DFT results

According to DFT-r2SCAN, Fe5Ni7 (C2/m) has a cell volume per atom of 11 Å3/atom. At the r2SCAN+rVV10 level, CdZnTe2 (I-42d) shows a cell volume per atom of 31 Å3/atom. At the r2SCAN+U level, Fe2WO6 (P42/mnm) shows a cell volume per atom of 11 Å3/atom. Measurements on Fe2WO6 (Pbcn) find a volume of 10.59 Å³/atom (diffraction). According to vdW-DF-cx, ZrSe3 (P21/m) has a cell volume per atom of 23 Å3/atom. As measured, ZrSe3 (P21/m) has a volume of 23.89 Å³/atom (diffraction). According to DFT-PBEsol, Ti3GaO (Pm-3m) has a cell volume per atom of 13 Å3/atom. According to DFT-r2SCAN, NaAlSe2 (I4/mcm) has a cell volume per atom of 23 Å3/atom. Experiment gives NaAlSe2 (C2/c) a volume of 24.88 Å³/atom (diffraction). At the r2SCANh level, ZnBe2Te3 (Cc) shows a cell volume per atom of 24 Å3/atom. At the DFT-HSE06 level, InAl(BO3)2 (R-3) shows a cell volume per atom of 9 Å3/atom. At the rev-vdW-DF2 level, Pt7Sb (Fm-3m) shows a cell volume per atom of 16 Å3/atom. At the DFT-r2SCAN level, Ruddlesden-Popper Sr3Mo2O7 (I4/mmm) shows a cell volume per atom of 14 Å3/atom. According to DFT-HSE06, CuGaSeS (I212121) has a cell volume per atom of 20 Å3/atom. At the DFT-r2SCAN level, Zn3CrN4 (Pmn21) shows a cell volume per atom of 11 Å3/atom. At the r2SCAN+U level, CuCo2O4 (I41/amd) shows a cell volume per atom of 9 Å3/atom. According to DFT-r2SCAN, SrCoRuO5 (P21/c) has a cell volume per atom of 12 Å3/atom. According to DFT-r2SCAN, La2Zn17 (R-3m) has a cell volume per atom of 16 Å3/atom. In experiments on La2Zn17 (R-3m), the volume is 16.89 Å³/atom (diffraction). At the HSE06+D3 level, KTlBr4 (Pnna) shows a cell volume per atom of 34 Å3/atom.